Simulation summary

Pb2MgSe2Te (P-3m1), +1.6% uniaxial strain along [0001] / LDA (remark: doubtful: the gap is so narrow that the bands may be inverted) / average electron effective mass 0.20 m0
4H-SiC (P63mc), at 7.5 GPa / GFN1-xTB (tight binding) (remark: without LO-TO splitting) / highest optical phonon frequency at Γ 797 1/cm; vs observed: SiC (3-layer polytype, F-43m) at ambient pressure: highest zone-centre phonon 795 cm⁻¹ (Raman)
SiSn (P$\bar{6}$m2, #187) / RPBE / density of states N(E) averaged over approximately E$_F$ ± 0.2 eV 0.291 states/eV per atom
Co-Ni-Al compound CoNi$_3$Al$_4$ (Im$\bar{3}$m, #229), ε$_{biax}$ = +0.5% in the (001) plane / GGA-PBEsol / density ρ 6.100 g cm⁻³ / mean NN distance 2.475 Å / d$_{min}$(Ni–first shell) 2.475 Å / d$_{max}$ from Ni to its first coordination shell 2.475 Å / strain perpendicular to the (001) plane -0.693 %
IGZO (R3m, #160), -4.5% strain along the [0001] axis, no transverse cell relaxation / LDA / mean NN distance 1.922 Å / d$_{min}$(In–first shell) 2.132 Å / d$_{max}$ from In to its first coordination shell 2.148 Å
Ti$_2$SiGeO$_8$ (Imm2, #44), lattice parameters set to Sn$_2$SiGeO$_8$ values / r²SCAN / average electron effective mass 1.22 m0
W6GaAl (Pm-3) / PET-OMat-S (machine-learned potential) / B$_0$ 252 GPa
yttrium sesquicarbide (I$\bar{4}$3d, #220) / r²SCAN / cell volume per atom 14.0 Å^3/atom
Sc2InBN4 (P3m1) / GGA-PBE / calculated energy band gap 1.03 eV
CsCl-type cesium iodide / AM05 (remark: without LO-TO splitting) / highest optical phonon frequency at Γ 47 1/cm; vs observed: highest zone-centre phonon 63.71 cm⁻¹ (measured phonon dispersion)
Pb-In compound PbIn (R$\bar{3}$m, #166) / GGA-PBE / cell volume per atom 29.9 Å^3/atom
WSiC$_2$ (P3m1, #156), ε$_{biax}$ = +1.5% in the (0001) plane, all other strains zero / MACE-MPA-0 (machine-learned potential) / ΔE vs. the undeformed cell 7.282 meV atom⁻¹ / ⟨σ$_∥$⟩ (tension positive) 6.470 GPa
TlCaF3 (Pm-3m) / LDA / cell volume per atom 16.4 Å^3/atom
Co-Pt compound CoPt (Pm$\bar{3}$m, #221) / GGA-PBEsol (remark: doubtful: it includes the strain energy of another functional's geometry) / E − E(CuPt-type) 135.0 meV atom⁻¹
FeCrSi$_2$ (iron chromium silicide) (P2$_1$, #4) / GGA-PBEsol / d$_{min}$(Si–first shell) 2.233 Å / d$_{max}$ from Si to its first coordination shell 2.870 Å
HgPbSe$_2$ (mercury lead selenide) (P3m1, #156) / GW (G0W0 from PBE) / calculated energy band gap 0.68 eV